{"formula": "TiP2S6", "sg": "Fdd2", "lab value": "volume 24.13 Å³/atom (diffraction)", "xc": "r2SCANh", "average volume per atom [Å^3/atom]": 26.2}
{"formula": "calcium tin sulfide Ca2SnS4", "sg": "P2/m", "xc": "r2SCAN+rVV10", "average volume per atom [Å^3/atom]": 22.9}
{"formula": "Cu3AsS4", "sg": "I-42m", "lab value": "Cu3AsS4 (Pmn21): volume 18.37 Å³/atom (diffraction)", "xc": "r2SCAN", "average volume per atom [Å^3/atom]": 18.1}
{"formula": "LiCuZnMn3O8", "sg": "P213", "xc": "r2SCAN+U", "average volume per atom [Å^3/atom]": 9.9}
{"formula": "lutetium oxide Lu2O3", "sg": "R-3c", "case": "spin polarization neglected", "lab value": "Lu2O3 (I213): volume 14.02 Å³/atom (diffraction)", "xc": "HSE06", "average volume per atom [Å^3/atom]": 13.7}
{"formula": "platinum zirconium iridium sulfide PtZrIrS5", "sg": "Pm", "xc": "r2SCAN+rVV10", "average volume per atom [Å^3/atom]": 19.6}
{"formula": "lutetium bismuth tin oxide LuBiSnO6", "sg": "P-1", "xc": "r2SCAN+rVV10", "average volume per atom [Å^3/atom]": 12.4}
{"formula": "MnO2", "sg": "Pbcn", "lab value": "MnO2 (P42/mnm): volume 9.30 Å³/atom (diffraction)", "xc": "r2SCAN+U+rVV10", "average volume per atom [Å^3/atom]": 9.1}
{"formula": "ruthenium carbide Ru7C", "sg": "P21", "xc": "r2SCAN", "average volume per atom [Å^3/atom]": 12.8}
{"formula": "bismuth palladium zirconium sulfide BiPd2ZrS6", "sg": "Pm", "xc": "r2SCAN+rVV10", "average volume per atom [Å^3/atom]": 21.6}
{"formula": "Co2O(PO4)", "sg": "P4122", "xc": "r2SCAN", "average volume per atom [Å^3/atom]": 10.8}
{"formula": "Zn3Fe2SiS8", "sg": "P21", "xc": "r2SCAN", "average volume per atom [Å^3/atom]": 20.8}